Calculated properties

## Bi1 Cs2 F6 Rb1 (Fm-3m, no. 225), (001)-plane biaxial strain: -0.8%
GGA-PBE results
volume: 24.5 Å³ per atom
experiment: unstrained Bi1 Cs2 F6 Rb1 (Fm-3m): volume = 22.96 Å³/atom (diffraction)

## Sn5Si3 (P-43m)
optB88-vdW results
volume: 30.1 Å³ per atom